Computed values

CaTl2Si2 (space group P4mm, #99), +0.5% biaxial strain in the (110) plane
functional: r2SCAN+D3(BJ)
remark: doubtful
N(E) within ~0.2 eV of E_F: 0.213 states/eV per atom

PtPdNi2Si4 (space group Pm, #6), -1.6% biaxial strain in the (001) plane
functional: PBEsol
a: 5.271 Å
unit-cell parameter b: 3.381 Å
unit-cell parameter c: 5.897 Å
ρ_calc: 8.393 g cm⁻³
average nearest-neighbor distance: 2.332 Å
min. Ni–1NN distance: 2.332 Å

CuPt-ordered InAlP2 (space group R3m), at 2 GPa
functional: HSE06@PBE
computed E_gap: 2.0 eV
expt.: Al0.5In0.5P (alloy, F-43m): smallest direct gap = 2.69 eV (film, 5 K)

ordered Ge0.75Si0.25O2 (space group P2/m, #10)
functional: optB86b-vdW
computed E_gap: 2.4 eV